DFT (r2SCAN) run on Ti3VCrN5 [R3m], -1% biaxial strain in the (0001) plane (remark: doubtful) finished: atomic volume = 9.1 Å3/atom
DFT (r2SCAN) run on In4GaAlN3As3 [No. 8], at 10 GPa finished: atomic volume = 17.8 Å3/atom
DFT (r2SCAN) run on NiAs-type PtSn [No. 194], +1.5% biaxial strain in the (11-20) plane finished: atomic volume = 20.6 Å3/atom [lab value: unstrained PtSn (P63/mmc): volume 19.78 Å³/atom (diffraction)]
DFT (r2SCAN) run on VCrIr10 [Imm2] finished: atomic volume = 13.9 Å3/atom
OFR2 run on HfAuGeSi [P4/nmm] finished: atomic volume = 17.0 Å3/atom
OFR2 run on ScTe4 [No. 124] finished: atomic volume = 30.7 Å3/atom
r2SCAN+rVV10 run on germanium carbide (GeC) [No. 194] finished: atomic volume = 16.1 Å3/atom
PET-OMat-S+D3(BJ) (machine-learned potential) run on C54 RuAl2, +1.2% uniaxial strain along [010] finished: atomic volume = 13.7 Å3/atom
PET-OMat-S (machine-learned potential) run on LaLuO3 [P3m1], +1.6% biaxial strain in the (11-20) plane finished: atomic volume = 14.9 Å3/atom
SG4 run on thallium nitrite (TlNO2) [No. 152], +2.4% biaxial strain in the (0001) plane finished: atomic volume = 16.8 Å3/atom
DFT (PBEsol) run on AgCu4CoSn2 [No. 25], +1% biaxial strain in the (010) plane finished: atomic volume = 14.4 Å3/atom
DFT (PBEsol) run on In2Pb [No. 225] finished: atomic volume = 31.4 Å3/atom
DFT (PBEsol) run on MgTiPd2 [Cmmm] finished: atomic volume = 15.5 Å3/atom
PET-OMat-S (machine-learned potential) run on wurtzite cadmium oxide [No. 186] finished: atomic volume = 17.1 Å3/atom [lab value: CdO (Fm-3m): volume 12.94 Å³/atom (diffraction)]
AM05 run on rock-salt CdTe [Fm-3m] finished: atomic volume = 27.3 Å3/atom [lab value: CdTe (F-43m): volume 34.01 Å³/atom (diffraction)]
DFT (r2SCAN) run on RbMg2Zn2As3 [No. 115] finished: atomic volume = 24.0 Å3/atom
hybrid DFT (HSE06) run on PbHg3S4 [No. 215] finished: atomic volume = 28.2 Å3/atom
PET-OMAD-S (machine-learned potential) run on stannite copper zinc germanium selenide [No. 121], at 1 GPa finished: atomic volume = 21.1 Å3/atom [lab value: Cu2ZnGeSe4 (I-42m) at ambient pressure: volume 21.73 Å³/atom (diffraction)]
DFT (PBEsol) run on SnTiO3 [No. 38] finished: atomic volume = 12.4 Å3/atom
DFT (PBEsol) run on Rh2Pt5 [No. 12], +1% uniaxial strain along [100] finished: atomic volume = 14.6 Å3/atom
PET-OMAD-S (machine-learned potential) run on Sn2Zn5S7 [No. 160] finished: atomic volume = 22.0 Å3/atom
r2SCAN+rVV10 run on PdAu5Cu4 [Cmmm] finished: atomic volume = 14.6 Å3/atom
DFT (PBEsol) run on Cu2Ni3Sn2 [No. 12] finished: atomic volume = 15.4 Å3/atom
SG4 run on ordered V3As0.75P0.25 [No. 202] finished: atomic volume = 12.6 Å3/atom
MACE-MPA-0 (machine-learned potential) run on Bi2GeO5 [No. 36], -2.4% uniaxial strain along [010] finished: atomic volume = 15.1 Å3/atom [lab value: unstrained Bi2GeO5 (Cmc21): volume 14.46 Å³/atom (diffraction)]
DFT (PBEsol) run on Ru2In3Pb [No. 51] finished: atomic volume = 21.4 Å3/atom
r2SCAN+rVV10 run on Zr3PdNiCuAl3 [P-6], -0.75% biaxial strain in the (11-20) plane finished: atomic volume = 16.4 Å3/atom
PET-MAD-S 1.6 (machine-learned potential) run on BaSrCd2Zn2N4 [Amm2] finished: atomic volume = 17.7 Å3/atom
SevenNet-0 (machine-learned potential) run on BaLa5Se8 [No. 82] finished: atomic volume = 27.9 Å3/atom
DFT (r2SCAN) run on SrTaNO2 [No. 46], -3% biaxial strain in the (001) plane finished: atomic volume = 12.7 Å3/atom
PET-MAD-S 1.6 (machine-learned potential) run on ZnAl2SnN4 [No. 6] finished: atomic volume = 11.9 Å3/atom
SevenNet-l3i5 (machine-learned potential) run on NbCoNiAl [No. 216] finished: atomic volume = 13.3 Å3/atom